DFT results

At the HSE06 level, Ce3ZrO8 in C2/m (at 5 GPa) shows a calculated lowest direct band-gap energy E_dir of 3.825 eV.
According to HSE06@PBE, tetragonal KHF2 (+1.5% uniaxial strain along [100]) has a calculated lowest direct band-gap energy E_dir of 9.094 eV.
At the LDA level, GeSi4C5 in I-4, #82 shows a calculated lowest direct band-gap energy E_dir of 2.092 eV.
At the HSE06 level, hexagonal delafossite ScCuO2 (+1.6% biaxial strain in the (0001) plane, other dimensions held) (remark: doubtful: the step to a band edge, which was taken from another method's bands, may not hold here) shows a calculated lowest direct band-gap energy E_dir of 3.884 eV. Experiment gives unstrained ScCuO2 (3-layer polytype, R-3m) an optical gap of 3.88 eV (powder, UV-vis absorption spectra).
At the HSE06@PBE level, GaAl3O6 in Cm, #8 shows a calculated lowest direct band-gap energy E_dir of 5.956 eV. Experimentally, GaAl3O6 (alloy, R-3c) has a band gap of 7.88 eV (film, XPS energy-loss onset).
According to LDA, 2H-WSe2 (+0.8% biaxial strain in the (0001) plane) has a calculated lowest direct band-gap energy E_dir of 1.516 eV. Experiment gives unstrained WSe2 (2H, P63/mmc) a smallest direct gap of 1.71 eV (77 K, A exciton transition energy, exciton binding not added).
At the HSEsol level, chalcopyrite CuGaTe2 in I-42d shows a calculated lowest direct band-gap energy E_dir of 1.294 eV. In experiments on CuGaTe2 (I-42d), the band gap is 1.23 eV (chalcopyrite).
According to PBE+U, BaTiO3 in Pm-3m, #221 (on the lattice of SrTiO3) has a calculated lowest direct band-gap energy E_dir of 2.309 eV. In experiments on unstrained BaTiO3 (Pm-3m), the band gap is 3.41 eV (thermal gap from high-temperature equilibrium conductivity (above 600 C), conductivity minimum vs PO2).